compound & symmetry & case & theory & remark & result & experiment \\
\hline
MgIr6Ga6 & P6/mmm & at 16 GPa & PBE & - & calculated band gap 0.00 eV & - \\
Pb2SeTe & R-3m & - & PBEsol & - & lattice constant a 4.426 Å; lattice constant c 21.66 Å; density 8.417 g/cm³; mean distance to the nearest neighbour 3.096 Å & - \\
HfTiGe2 & Pmma & -1.5% biaxial strain in the (001) plane & LDA & - & density of states within about 0.2 eV of the Fermi level 0.418 states/eV per atom; energy relative to the unstrained cell 6.743 meV/atom; mean in-plane stress, positive in tension -4.636 GPa & - \\
NaCl-type CaTe & - & - & r2SCAN & - & static dielectric constant 11.5 & - \\
WMo$_3$S$_6$Te$_2$ & No. 44 & under biaxial strain of -3% in the (010) plane & optB86b-vdW & - & calculated band gap 0.16 eV & - \\
ThRh$_2$Si$_2$ & No. 139 & under biaxial strain of -1.2% in the (100) plane & PBEsol & - & volume 16.5 Å³/atom & - \\
14H-SiC & - & +1.6% uniaxial deformation along [1$\bar{1}$00] & r2SCAN & - & volume 10.4 Å³/atom & unstrained SiC (P3m1): volume = 10.35 Å³/atom (diffraction) \\
SrCaPb2S6 & I-42m & - & MACE-MPA-0 (machine-learned potential) & - & volume 28.1 Å³/atom & - \\
CsTlTiF$_6$ & No. 156 & - & PBE & doubtful & hole mass (harmonic mean over directions) 2.748 m_e & - \\
LuAgV$_4$O$_{12}$ & No. 2 & under biaxial strain of +1% in the (001) plane & PBEsol+U & doubtful & hole mass (harmonic mean over directions) 8.751 m_e & - \\
ordered Hf$_{0.5}$Ti$_{0.5}$Si & No. 26 & -1% uniaxial deformation along [010] & PBEsol & - & density of states within about 0.2 eV of the Fermi level 0.264 states/eV per atom; energy relative to the unstrained cell 1.490 meV/atom; uniaxial stress, positive in tension -2.880 GPa & - \\
TaRu$_2$Ag & No. 225 & - & LDA+SOC & - & density of states within about 0.2 eV of the Fermi level 1.292 states/eV per atom; mean Fermi velocity 3.018 10⁵ m/s & - \\
HfWO$_4$ & No. 123 & +1.5% uniaxial deformation along [001] & MACE-MPA-0 (machine-learned potential) & - & energy relative to the unstrained cell 3.609 meV/atom; uniaxial stress, positive in tension 7.095 GPa & - \\
Ru$_3$Al & No. 225 & using the Cu$_3$Al cell parameters & LDA & - & lowest optical phonon at the zone centre (negative if imaginary) 280.5 cm⁻¹ & - \\
SnCaHf$_2$O$_6$ & No. 38 & - & SevenNet-0+D3(BJ) (machine-learned potential) & - & formation energy -3.02 eV/atom & - \\
VW$_2$CN$_2$ & No. 8 & under biaxial strain of -3% in the (010) plane & PBEsol & - & lattice constant a 7.172 Å; lattice constant b 2.893 Å; lattice constant c 5.453 Å; density 13.78 g/cm³; mean distance to the nearest neighbour 2.071 Å; shortest distance from C to its first shell of neighbours 2.075 Å & - \\
CaCu$_2$O$_2$ & No. 141 & +1.6% uniaxial deformation along [110] & PBE & doubtful & uniaxial stress, positive in tension 0.920 GPa & - \\
Mg$_2$SnSe$_6$Te & - & isolated sheet & HSE06 & - & ionization potential 5.97 eV & - \\
K$_3$CoF$_6$ & No. 225 & under biaxial strain of +1.5% in the (001) plane & PBEsol & - & density of states within about 0.2 eV of the Fermi level 0.737 states/eV per atom; spin polarisation near the Fermi level -99.97 %; largest spin moment on one atom 3.102 μB; energy relative to the unstrained cell 1.056 meV/atom; mean in-plane stress, positive in tension 1.215 GPa & - \\
Cd2C & Fm-3m & - & r2SCAN & - & volume 16.6 Å³/atom & - \\
ordered In$_{0.5}$Ga$_{0.5}$S & No. 160 & - & PBE+D3(BJ) & - & formation energy -0.65 eV/atom & - \\
HfZrSi$_2$O$_8$ & No. 25 & - & PBEsol & - & density 5.692 g/cm³; mean distance to the nearest neighbour 1.861 Å; lattice constant a 2.993 Å; lattice constant b 3.627 Å; lattice constant c 12.20 Å; mean distance from the Si site to its 4 nearest neighbours 1.809 Å & - \\
ScCuS2 & P3m1 & - & PBEsol & - & volume 17.6 Å³/atom & volume = 18.40 Å³/atom (diffraction) \\
HfSnO4 & P21212 & - & r2SCAN & doubtful & hole mass (harmonic mean over directions) 2.342 m_e & - \\
RbRu4O8 & I4/m & +1.2% biaxial strain in the (001) plane & PBEsol & - & strain normal to the (001) plane -0.544 % & - \\
orthorhombic MgSiN$_2$ & No. 33 & - & RPBE & - & hole mass (harmonic mean over directions) 1.429 m_e & - \\
Au$_4$Li & No. 166 & under biaxial strain of -1.5% in the (0001) plane & PBE & - & volume 17.0 Å³/atom & - \\
VMoS$_2$Se$_2$ & No. 187 & P = 4.5 GPa & LDA & - & volume 16.7 Å³/atom & - \\
MnNiSb$_6$ & No. 12 & - & PBEsol & - & volume 23.5 Å³/atom & - \\
HfSnSe$_2$S$_2$ & - & isolated sheet, +1.6% in-plane uniaxial strain perpendicular to the shortest lattice vector & HSE06 & - & calculated band gap 0.26 eV & - \\
GdCuSb$_2$ & No. 129 & - & PBE & - & magnetic moment 1.72 μB/atom & - \\
Na$_2$ZnBr$_4$ & No. 62 & under biaxial strain of -0.8% in the (001) plane & PET-OMat-S (machine-learned potential) & - & volume 31.1 Å³/atom & unstrained Na2ZnBr4 (Pnma): volume = 29.81 Å³/atom (diffraction) \\